Al5P2As2Sb in I-4m2 by PET-OMat-S (machine-learned potential) (remark: without LO-TO splitting) → highest-frequency Γ mode without LO–TO splitting 419 cm-1
MgW2Si2 in P4/mbm by PBEsol (remark: without LO-TO splitting) → highest-frequency Γ mode without LO–TO splitting 512 cm-1
NbAl2 in Cmmm by HSE06 → lowest optical-branch frequency at the BZ center (negative for an imaginary mode) 182.8 cm-1
Zr2Se in P63/mmc, +1.5% biaxial strain in the (11-20) plane by r2SCAN → DOS within ~0.2 eV of EF 0.512 states/eV per atom, strain energy 6.490 meV/atom, ⟨σ∥⟩ (tension positive) 3.043 GPa
SrPdBr6 in R-3 by PET-MAD-S 1.6+D3(BJ) (machine-learned potential) → bulk modulus B 29 GPa
TiZr2MoN4 in P3m1 by PET-OMat-S (machine-learned potential) → shear modulus (VRH average) 131.2 GPa, Young's modulus E in the Hill approximation 334.8 GPa, elastic constant C11 405.7 GPa, elastic constant C12 119.5 GPa, elastic constant C13 167.4 GPa, elastic constant C33 558.6 GPa
Mg8SeSTe6 in Pm, -2% axial strain in the [010] direction by HSE06 → calculated lowest direct band-gap energy E_dir 3.216 eV, strain energy 1.617 meV/atom, axial stress under uniaxial loading (tensile positive) -0.837 GPa
Ca2GaIO6 in R3 by HSE06 → theoretical density 4.115 g/cm^3, nearest-neighbor distance averaged over all atoms 1.911 Å, lattice parameter along the a axis 5.640 Å, unit cell dimension c 16.38 Å, avg. NN distance at the Ga site (3 neighbors) 1.781 Å
Ti3RuZn2 in P4/mmm by PBEsol → V/N 15 Å3/atom
V3PtN in Pm-3m by HSE06 (remark: without LO-TO splitting) → highest-frequency Γ mode without LO–TO splitting 740 cm-1
ZnAg2TiS4 in I-4 by PBEsol → Debye temperature from elastic wave velocities 215.4 K
In3AlTe6 in R3 by PBEsol → calculated energy gap 0.0 eV
Ag3Zn2 in C2/m by r2SCAN → V/N 16 Å3/atom
Ba2MgS3 in P-3m1 by PBEsol → hole conductivity effective mass (directional harmonic mean) 0.508 m_0, shear modulus (VRH average) 22.59 GPa, Young's modulus E in the Hill approximation 59.31 GPa, elastic constant C11 72.36 GPa, elastic constant C12 42.72 GPa
CsKIn2Pb2 in P4mm by PBEsol → shear modulus (VRH average) 8.07 GPa, Young's modulus E in the Hill approximation 20.66 GPa, elastic constant C11 36.32 GPa, elastic constant C12 17.36 GPa, elastic constant C13 8.63 GPa, elastic constant C33 15.81 GPa
MgAl2O4 spinel, -1.5% axial strain in the [111] direction by PBEsol (remark: without LO-TO splitting) → highest-frequency Γ mode without LO–TO splitting 754 cm-1 [measured: unstrained MgAl2O4 (cubic spinel, Fd-3m): highest zone-centre phonon = 782 cm⁻¹ (single crystal, Raman spectroscopy)]
CsRbCa2As2 in P4mm by MS0 → formation enthalpy -0.9 eV atom⁻¹
TiMo2 in Fd-3m by EAM (force field) → V/N 18 Å3/atom
K2Se in Fdd2 by HSE06 → calculated lowest direct band-gap energy E_dir 2.837 eV
Ca3Mg2Cu2As4 in P-3m1 by TASK → hole conductivity effective mass (directional harmonic mean) 0.192 m_0
L10 TaIr by rev-vdW-DF2 → V/N 16 Å3/atom [measured: TaIr (Pmma): volume = 15.47 Å³/atom (diffraction)]
Zn4Se3Te in R3m by BEEF-vdW → elastic constant C13 27.31 GPa, elastic constant C33 94.94 GPa, elastic constant C44 21.22 GPa, Poisson's ratio (Voigt–Reuss–Hill average) 0.287, polycrystalline longitudinal sound velocity 4.015 km/s, vt (polycrystal) 2.196 km/s
LuAg2 in I4/mmm by HSE06 → lowest optical-branch frequency at the BZ center (negative for an imaginary mode) 110.8 cm-1
Li3AsSe4 in P-43m by SevenNet-0 (machine-learned potential) → formation enthalpy -0.7 eV atom⁻¹
cubic BAs, +3% axial strain in the [001] direction by HSE06 → lowest optical-branch frequency at the BZ center (negative for an imaginary mode) 701.7 cm-1
CdHg5Te6 in P3m1, +0.8% axial strain in the [0001] direction by LDA → strain energy 0.354 meV/atom, axial stress under uniaxial loading (tensile positive) 0.438 GPa
InGa2Al2Sb5 in Cm by r2SCAN → theoretical density 5.030 g/cm^3, nearest-neighbor distance averaged over all atoms 2.678 Å, lattice parameter along the a axis 22.91 Å, b 4.409 Å, unit cell dimension c 6.230 Å, angle β between the conventional lattice vectors a and c 105.8 deg
HfZrO4 in Pmmn by PBEsol → lattice parameter along the a axis 3.576 Å, b 3.576 Å, unit cell dimension c 10.34 Å, theoretical density 8.381 g/cm^3, nearest-neighbor distance averaged over all atoms 2.067 Å, minimum distance from Hf to its nearest neighbors 2.064 Å
Si6SnC2Ge3 in Fmm2 by GFN1-xTB (tight binding) → shear modulus (VRH average) 37.56 GPa, Young's modulus E in the Hill approximation 99.16 GPa, highest Gamma-point phonon wavenumber of the calculated cell 597.5 cm-1, ΔE_mix vs. Fmm2 Si2CGe and Fmm2 Si2SnGe -8.789 meV/atom, Poisson's ratio (Voigt–Reuss–Hill average) 0.320, polycrystalline longitudinal sound velocity 6.169 km/s
CsNa2Sb in Fm-3m by PBEsol → lowest optical-branch frequency at the BZ center (negative for an imaginary mode) 62.33 cm-1, birefringence (ne − no) 0.000
KAuF6 in R-3m by PBEsol → lowest optical-branch frequency at the BZ center (negative for an imaginary mode) -36.21 cm-1, average high-frequency dielectric constant 2.457, n∞ (orientational average) 1.567
AgBr3 in R-3m by HSE06 → V/N 33 Å3/atom